Calculated properties

According to r²SCAN, Zr2Co2Zn [Immm] has a magnetization M of 0.00 Bohr magnetons per atom.
According to r²SCAN, Ti3MoGa2 [Cmmm] has a magnetization M of 0.00 Bohr magnetons per atom.
According to r²SCAN, Fe4Pt5Zn [C2/m] has a magnetization M of 1.46 Bohr magnetons per atom.
According to r²SCAN, YWN2 [Pnma] has a magnetization M of 0.00 Bohr magnetons per atom.
In the lab, CeSi (Pnma) shows a saturation moment per atom of 0.875 μB (orthorhombic FeB-type, single crystal). At the r2SCAN+rVV10 level, CeSi [Pnma] (remark: the magnetic order is undecided) shows a magnetization M of 0.00 Bohr magnetons per atom.
At the r2SCAN+rVV10 level, Lu2FeC4 [Ibam] shows a magnetization M of 0.00 Bohr magnetons per atom.
At the r²SCAN level, Fe4RhGa2 [R-3m] shows a magnetization M of 0.00 Bohr magnetons per atom.
According to r²SCAN, Cr7RuN16 [P-6m2] (remark: the magnetic order is undecided) has a magnetization M of 0.03 Bohr magnetons per atom.
According to HSE06, Sc2CSe [P63/mmc] has a magnetization M of 0.00 Bohr magnetons per atom.
According to r²SCAN, Ca2Nb5O9 [P4/mmm] has a magnetization M of 0.00 Bohr magnetons per atom.
At the r2SCAN+rVV10 level, 4H-NbSe2 [P-6m2] (remark: the magnetic order is undecided) shows a magnetization M of 0.29 Bohr magnetons per atom.
At the r²SCAN level, Ti2CuSi4 [Cmcm] shows a magnetization M of 0.00 Bohr magnetons per atom.
At the r²SCAN level, PbCu3Ni4V16O48 [C2] (remark: the magnetic order is undecided) shows a magnetization M of 0.12 Bohr magnetons per atom.
At the r²SCAN level, LaAu2Al2 [P4/nmm] shows a magnetization M of 0.00 Bohr magnetons per atom.
According to HSE06, BaSrCaWO6 [I-4] has a magnetization M of 0.00 Bohr magnetons per atom.
At the r²SCAN level, La3CoO7 [Cmcm] shows a magnetization M of 0.18 Bohr magnetons per atom.
At the r²SCAN level, Sc2SbTe [P63/mmc] shows a magnetization M of 0.00 Bohr magnetons per atom.
According to r2SCAN+rVV10, MnPt2Se6 [C2/m] (remark: the magnetic order is undecided) has a magnetization M of 0.33 Bohr magnetons per atom.
At the r2SCAN+rVV10 level, Hf2TiSe4 [C2/m] shows a magnetization M of 0.00 Bohr magnetons per atom.
According to r²SCAN, Be2SnGeP4 [I-4] has a magnetization M of 0.00 Bohr magnetons per atom.
According to rev-vdW-DF2, RbSnBr3 [Pnma] has a magnetization M of 0.00 Bohr magnetons per atom.
According to r2SCAN0, Sr7Zr8Sb(BO3)16 [P1] (remark: the magnetic order is undecided) has a magnetization M of 0.01 Bohr magnetons per atom.
According to r2SCAN+U+rVV10, CuMnCl3 [R-3] has a magnetization M of 0.00 Bohr magnetons per atom.
According to r2SCAN+rVV10, ReB26N27 [Cm] has a magnetization M of 0.00 Bohr magnetons per atom.